First-principles data

When a (100)-oriented surface of Cs$_{3}$H$_{2}$F (I4/mmm) (8.7 Å film) is calculated with DFT (LDA) (remark: doubtful: the pseudopotential, basis or grid may have caused an error), the computed energy band gap is 2.31 eV. We ran r²SCAN+SOC on a neutral hydrogen interstitial defect in In$_{2}$Au$_{3}$Sb (C2/m) (36-atom cell, from the pure elements) (remark: doubtful: it includes the strain energy of another functional's geometry) and found that its energy of formation is 0.82 eV. We ran r²SCAN+D3(BJ) on LaH2I (P-3m1) and found that its formation energy from the elements is -1.22 eV per atom. When a two-dimensional structure of SnS$_{2}$ (R-3m) (2 layers) is calculated with r²SCAN+D3(BJ), the ionisation energy is 7.08 eV. In experiments on SnS2 (P-3m1), the ionisation energy is 6.54 eV. We ran PET-OMAD-S (machine-learned potential) on Pd$_{2}$CaGeSi (I4mm) and found that its atomic volume is 17.6 Å³ per atom. When a neutral missing cobalt atom (next to 6 Al, 6 Co and 2 Ge) in Al$_{3}$Co$_{4}$Ge (Pmmm) (32-atom cell, from the pure elements) is calculated with DFT (PBEsol), the energy of formation is 0.66 eV. When aluminum replacing lead (site 4 of 4) in Pb$_{7}$STe$_{6}$ (P-1) (1 in 14) is calculated with r²SCAN+SOC (remark: doubtful: it includes the strain energy of another functional's geometry), the substitutional energy is -0.18 eV. We ran DFT (r2SCAN) on Ir$_{4}$Ti$_{4}$Si$_{3}$Ge (Pm) and found that its formation energy from the elements is -1.00 eV per atom. We ran r²SCAN+D3(BJ)-ATM on a (110)-oriented surface of Ag$_{2}$SiAs$_{2}$ (I-42d) (14.4 Å film) and found that its ionisation energy is 5.03 eV. We ran hybrid DFT (HSE06) on a (010)-oriented surface of MgGeN$_{2}$ (P2$_{1}$/c) (9.8 Å film) and found that its computed smallest direct gap is 3.487 eV. In experiments on MgGeN2 (Pna21), the band gap is 4.28 eV (film, optical transmittance). We ran DFT (LDA) on a (010)-oriented surface of Al$_{5}$ZnSc$_{6}$ (Cmmm) (14.2 Å film) and found that its work function is 3.91 eV. When a (11-20)-oriented surface of PbGeTeO$_{6}$ (P312) (10.2 Å film) is calculated with r²SCAN+rVV10, the specific surface energy is 1.18 J/m2. When a (110)-oriented surface of Cu$_{2}$Pt$_{3}$W (P4/mmm) (5.9 Å film) is calculated with MS-PBEl (remark: doubtful: it includes the strain energy of another functional's geometry), the specific surface energy is 2.41 J/m2. We ran hybrid DFT (HSE06) on Ga$_{8}$Se$_{5}$S$_{3}$ (P3m1) and found that its computed widest DOS gap near the Fermi level E$_{F}$ is 2.045 eV and its computed E$_{LUMO}$ − E$_{HOMO}$ is 2.045 eV. We ran DFT (r2SCAN) on AgLaCaTe$_{3}$ (P2$_{1}$/m) and found that its K$_{0}$ is 39 GPa. We ran DFT (r2SCAN) on a (001)-oriented surface of Ag$_{2}$Mg$_{4}$Sr (P4$_{2}$/mnm) (9.1 Å film) and found that its specific surface energy is 0.81 J/m2. We ran DFT (r2SCAN) on a neutral missing yttrium atom (site 3 of 3) in Y$_{4}$S$_{3}$O$_{4}$ (Amm2) (33-atom cell) and found that its computed widest DOS gap near the Fermi level E$_{F}$ is 1.413 eV and its computed E$_{LUMO}$ − E$_{HOMO}$ is 0.000 eV. We ran DFT (PBEsol) on a neutral missing lead atom in ZrPbK$_{2}$Te$_{4}$ (P2/m) (32-atom cell, from the pure elements) (remark: doubtful) and found that its energy of formation is 2.34 eV. When Al$_{4}$In$_{2}$AsPSb$_{4}$ (Cm) is calculated with hybrid DFT (HSE06), the formation energy from the elements is -0.27 eV per atom. We ran PET-OMat-S (machine-learned potential) on a neutral hydrogen interstitial defect in V$_{2}$WTaS$_{8}$ (P-6m2) (36-atom cell, from the pure elements) (remark: doubtful: it includes the strain energy of another functional's geometry) and found that its energy of formation is -0.02 eV. We ran r²SCAN0 on radium replacing potassium (site 2 of 2) in NaK$_{2}$SbCl$_{6}$ (R3) (1 in 8) and found that its computed widest DOS gap near the Fermi level E$_{F}$ is 3.709 eV, its cell spin magnetic moment is 1 μB and its largest local spin magnetic moment μ$_{spin}$ is 0.132 μB. We ran DFT (r2SCAN) on the (001) surface of Ni8Ga2Sb (C2/m) (10.9 Å film) and found that its average nearest-neighbor distance ⟨d$_{NN}$⟩ is 2.429 angstrom, its height difference between the highest and lowest nuclei in the film is 10.10 angstrom and its minimum distance between any two atoms is 2.403 angstrom. When a neutral missing sulfur atom (site 1 of 2) in Sc$_{4}$S$_{3}$ (Cmmm) (28-atom cell) is calculated with DFT (r2SCAN), the density of states within about 0.4 eV of the Fermi energy is 0.601 states/eV per atom. We ran HSE06+D3(BJ) on BiGa$_{16}$Se$_{15}$ (P3m1) (remark: doubtful: the run may have ended in a false, metastable or unconverged electronic or spin state) and found that its largest local spin magnetic moment μ$_{spin}$ is 0.000 μB.